{"compound": "CuLiFrPo2", "space_group": "I-4m2", "method": "r2SCAN meta-GGA", "remark": "without LO-TO splitting", "highest-frequency Γ mode without LO–TO splitting [cm^-1]": 326}
{"compound": "Co2LuLaSi2", "space_group": "Imma", "system": "ε_[100] = +2.4%, uniaxial", "method": "HSE06 hybrid DFT", "remark": "doubtful", "theoretical band gap [eV]": 0.23}
{"compound": "BVO4", "space_group": "I41/amd", "method": "HLE17", "direction-averaged hole mass m_h (harmonic mean) [m_e]": 2.251}
{"compound": "Ga2AuCu3Ca4", "space_group": "Cm", "system": "+2% (001) biaxial strain, out-of-plane dimension fixed", "method": "HSE06 hybrid DFT", "theoretical band gap [eV]": 0.00}
{"compound": "Ca2V2O7", "space_group": "C2/m", "measured": "Ca2V2O7 (P-1): formation enthalpy -3083 kJ/mol (298 K, Kubaschewski's thermochemical tables)", "method": "DFT (PBEsol)", "formation energy [eV/atom]": -2.84}
{"compound": "Ga3Al5N8", "space_group": "P3m1", "method": "r2SCAN meta-GGA", "lattice parameter a [Å]": 3.134, "unit-cell edge length c [Å]": 20.26, "calculated density [g cm⁻³]": 4.394, "average nearest-neighbour interatomic distance [Å]": 1.902}
{"compound": "Mg4TeSe3", "space_group": "P-43m", "method": "r2SCAN meta-GGA", "direction-averaged hole mass m_h (harmonic mean) [m_e]": 0.535, "Voigt–Reuss–Hill shear modulus [GPa]": 16.83, "E_VRH [GPa]": 45.07, "highest Gamma-point phonon wavenumber of the calculated cell [cm^-1]": 319.1, "mixing enthalpy with respect to F-43m MgTe and F-43m MgSe [meV per atom]": 17.70, "ν_VRH": 0.339}
{"compound": "La2Au4Zn2GaSn", "space_group": "C222", "method": "HSE06 hybrid DFT", "cell volume per atom [Å³ per atom]": 22.0}
{"compound": "Zn3CdCa2Te6", "space_group": "P3m1", "method": "PET-OMat-S (machine-learned potential)", "formation energy [eV/atom]": -0.74}
{"compound": "ZnCdTe2", "space_group": "P-4m2", "system": "4 + 4 superlattice", "method": "r2SCAN meta-GGA", "cell volume per atom [Å³ per atom]": 31.8}
{"compound": "AlCuV2", "space_group": "P4/mmm", "method": "HSE06 hybrid DFT", "formation energy [eV/atom]": -0.16}
{"compound": "Tl3TaSe4", "space_group": "I-43m", "method": "SOGGA11", "cell volume per atom [Å³ per atom]": 45.4}
{"compound": "Pd2FeCr2", "space_group": "Cmcm", "method": "RPA@PBEsol", "remark": "doubtful: it includes the strain energy of another functional's geometry", "mixing enthalpy with respect to I4/mmm Cr3Pd2 and I4/mmm Fe3Pd2 [meV per atom]": 29.75}
{"compound": "In6P3AsSb2", "space_group": "P3m1", "method": "r2SCAN+D3(BJ)-ATM+SOC", "formation energy [eV/atom]": -0.27}
{"compound": "ScSbTe", "space_group": "P4/nmm", "method": "rSCAN", "cell volume per atom [Å³ per atom]": 27.6}
{"compound": "K2NaIrH6", "space_group": "Fm-3m", "method": "r2SCAN meta-GGA", "theoretical E_g (direct) [eV]": 2.924}
{"compound": "ordered Mg0.5Zn0.5O", "space_group": "P4/nmm", "system": "(001) in-plane biaxial strain of -1%", "method": "HSE06+BSE", "BSE refractive index at 589 nm": 1.983}
{"compound": "Al5Ru", "space_group": "Pmmm", "method": "HSE06 hybrid DFT", "theoretical band gap [eV]": 0.00}
{"compound": "TaNi2", "space_group": "Fd-3m", "method": "revTPSS", "density of states N(E) averaged over approximately E_F ± 0.4 eV [states/eV per atom]": 1.229}
{"compound": "ordered SnSe0.5Te0.5", "space_group": "Pmm2", "method": "WC", "cell volume per atom [Å³ per atom]": 28.9}
{"compound": "Hg4CdMgTe6", "space_group": "P3m1", "system": "(0001) in-plane biaxial strain of +1.5%", "method": "r2SCAN meta-GGA", "lattice parameter a [Å]": 4.709, "unit-cell edge length c [Å]": 22.36, "calculated density [g cm⁻³]": 6.592, "average nearest-neighbour interatomic distance [Å]": 2.844, "minimum first-shell distance around Te [Å]": 2.807, "longest Te–X distance (X = first-shell neighbor) [Å]": 2.869}
{"compound": "zircon-type LuVO4", "space_group": "I41/amd", "system": "+1.2% uniaxial strain along [001]", "method": "r2SCAN meta-GGA", "total (electronic + ionic) dielectric constant": 12.3}
{"compound": "HfWSe3Te", "space_group": "P3m1", "method": "HSE06 hybrid DFT", "theoretical band gap [eV]": 0.00}
{"compound": "SnPbSSe", "space_group": "R-3m", "method": "DFT (PBEsol)", "remark": "without LO-TO splitting", "highest-frequency Γ mode without LO–TO splitting [cm^-1]": 224}
{"compound": "PbSi4O9", "space_group": "C2", "method": "vdW-DF2", "theoretical band gap [eV]": 2.89}
{"compound": "Bi2ScSbS6", "space_group": "P1", "method": "DFT-LDA", "mixing enthalpy with respect to R-3 ScBi3S6 and R-3 ScSb3S6 [meV per atom]": 1.171}
{"compound": "ordered Rb0.5Li0.5Cl", "space_group": "Cmcm", "method": "DFT-LDA", "cell volume per atom [Å³ per atom]": 24.3}
{"compound": "CrTi4", "space_group": "I4/m", "system": "in the unit cell of V4Cr", "method": "r2SCAN meta-GGA", "lowest zone-centre optic mode frequency (negative when imaginary) [cm^-1]": 75.18}
{"compound": "Zn6CdSnSe8", "space_group": "P-42m", "method": "DFT (PBEsol)", "formation energy [eV/atom]": -0.53}
{"compound": "AlCr2B2 MAB phase", "method": "HSE06 hybrid DFT", "density of states N(E) averaged over approximately E_F ± 0.4 eV [states/eV per atom]": 0.404, "highest Gamma-point phonon wavenumber of the calculated cell [cm^-1]": 890.9}
{"compound": "defect chalcopyrite cadmium aluminum selenide", "space_group": "I-4", "method": "Hartree-Fock", "remark": "without LO-TO splitting", "highest-frequency Γ mode without LO–TO splitting [cm^-1]": 381}
{"compound": "AgIrCaBaN", "space_group": "Imma", "system": "(001) in-plane biaxial strain of -1%", "method": "r2SCAN meta-GGA", "lattice parameter a [Å]": 7.460, "unit cell dimension b [Å]": 7.540, "unit-cell edge length c [Å]": 7.878, "calculated density [g cm⁻³]": 7.367, "average nearest-neighbour interatomic distance [Å]": 2.502, "minimum first-shell distance around Ag [Å]": 3.303}